First-principles data

| compound | space group | system | functional | remark | result | measured |
|---|---|---|---|---|---|---|
| ordered In0.5Ga0.5P0.25Sb0.75 | Amm2, No. 38 | under biaxial strain of +2.4% in the (001) plane | PBEsol | - | energy relative to the unstrained cell 6.946 meV/atom; mean in-plane stress, positive in tension 1.566 GPa | - |
| ordered LuTa0.5Nb0.5O4 | Immm, No. 71 | +2.4% uniaxial deformation along [001] | PBEsol | doubtful | electron effective mass 0.96 m_e | - |
| Ge2HfN4 | Cc, No. 9 | - | PBEsol | doubtful | formation energy -0.58 eV/atom | - |
| SrAgAs | P42/mmc, No. 131 | - | PBEsol | - | lowest optical phonon at the zone centre (negative if imaginary) -73.11 cm⁻¹ | - |
| wurtzite AlN | - | +2.4% [0001]/[11-20] shear strain | r2SCAN | - | mean distance to the nearest neighbour 1.882 Å; shortest distance from Al to its first shell of neighbours 1.882 Å; longest distance from Al to its first shell of neighbours 1.899 Å | - |
| PtFe3B2 | Fmm2, No. 42 | - | TPSS | - | density of states within about 0.2 eV of the Fermi level 0.465 states/eV per atom; spin polarisation near the Fermi level -30.63 %; largest spin moment on one atom 2.341 μB | - |
| ilmenite-type ZnSiO3 | R-3 | - | PBEsol | - | density 5.222 g/cm³; mean distance to the nearest neighbour 1.817 Å; lattice constant a 4.759 Å; lattice constant c 13.76 Å; mean distance from the Si site to its 6 nearest neighbours 1.796 Å | density 5.253 g/cm³ (ilmenite, X-ray density, powder X-ray diffraction), a = 4.746, c = 13.757 Å (ilmenite) |
| Na3SbS4 | I-43m | at 2 GPa | PBEsol+D3(BJ) | - | hole mass (harmonic mean over directions) 0.848 m_e | - |
| Pb2NbTiO6 | Pmm2 | - | LDA | - | volume 12.5 Å³/atom | - |
| Sn2PtS3Se3 | Cm | +1.6% biaxial strain in the (001) plane | optB88-vdW | - | volume 23.9 Å³/atom | - |
| MoTa2HfC4 | Pmm2, No. 25 | - | PET-OMAD-S (machine-learned potential) | - | lowest optical phonon at the zone centre (negative if imaginary) 52.24 cm⁻¹ | - |
| VGaC2 | P3m1, No. 156 | - | RPBE | doubtful | hole mass (harmonic mean over directions) 0.805 m_e | - |
| In6WTi | C2/m, No. 12 | - | LDA | - | density of states within about 0.2 eV of the Fermi level 0.585 states/eV per atom | - |
| Ga2NAs | P3m1, No. 156 | +3% [11-20]/[1-100] shear strain | MACE-MPA-0 (machine-learned potential) | - | energy relative to the unstrained cell 1.443 meV/atom; shear stress 0.889 GPa | - |
| ordered Mg0.5Zn0.5O | P-4m2, No. 115 | - | GW (G0W0@PBE) | - | calculated band gap 3.76 eV | Mg0.5Zn0.5O (alloy): band gap 4.5 eV (film, metastable solid solution) |
| β-Ga2O3 | C2/m | - | SevenNet-0 (machine-learned potential) | - | volume 11.0 Å³/atom | volume 10.44 Å³/atom (273 K, diffraction) |
| Ti3BC2 | I4/mmm | at 16 GPa | PBE | - | volume 10.0 Å³/atom | - |
| ordered In0.75Ga0.25P0.5As0.5 | Cm, No. 8 | under biaxial strain of +1.6% in the (010) plane | MACE-MPA-0 (machine-learned potential) | - | energy relative to the unstrained cell 4.746 meV/atom; mean in-plane stress, positive in tension 1.763 GPa | - |
| NaCsSe | F-43m, No. 216 | - | r2SCAN | - | mean electronic relative permittivity 3.507 | - |
| AlInO3 | R-3c, No. 167 | - | PBE | - | elastic Debye temperature 525.5 K | - |
| Sr2CuWO6 | I4/m | - | PBE | doubtful | density of states within about 0.2 eV of the Fermi level 0.111 states/eV per atom; spin polarisation near the Fermi level -42.65 % | - |
| ZrHf5N6 | P2/m, No. 10 | under biaxial strain of +1% in the (001) plane | PET-OMat-S (machine-learned potential) | - | volume 11.9 Å³/atom | - |
| Ni2In-type Rb2S | - | - | LDA | - | volume 29.5 Å³/atom | Rb2S (Fm-3m): volume 37.31 Å³/atom (diffraction) |
| ordered W0.5Mo0.5SSe | P3m1, No. 156 | - | PBE+D3(BJ) | - | formation energy -0.80 eV/atom | - |
| GeSb2SeTe3 | - | ultrathin sheet, biaxial in-plane strain ε = -2.4% | RPBE | doubtful | electron affinity 4.12 eV | - |
| TaErLi | P63/mmc, No. 194 | - | PET-OMat-S (machine-learned potential) | - | formation energy 0.43 eV/atom | - |
| Ba2TiSnO6 | Pmm2 | at 6 GPa | PET-MAD-S 1.6+D3(BJ) (machine-learned potential) | - | volume 12.9 Å³/atom | - |
| GaZr2 | I4/mcm, No. 140 | - | r2SCAN | - | density of states within about 0.2 eV of the Fermi level 0.846 states/eV per atom | - |
| ReSeO6 | P6/mmm, No. 191 | - | PBE | doubtful | density of states within about 0.4 eV of the Fermi level 0.192 states/eV per atom | - |
| CaH12O6Br2 | P321, No. 150 | -0.5% uniaxial deformation along [0001] | PBEsol | - | mean transverse strain 0.109 % | - |
| YbC6 | P63/mmc, No. 194 | - | PET-OMat-S (machine-learned potential) | - | volume 10.0 Å³/atom | - |
| KSr3V4O12 | P2 | - | PBE+U | - | magnetic moment 0.15 μB/atom | - |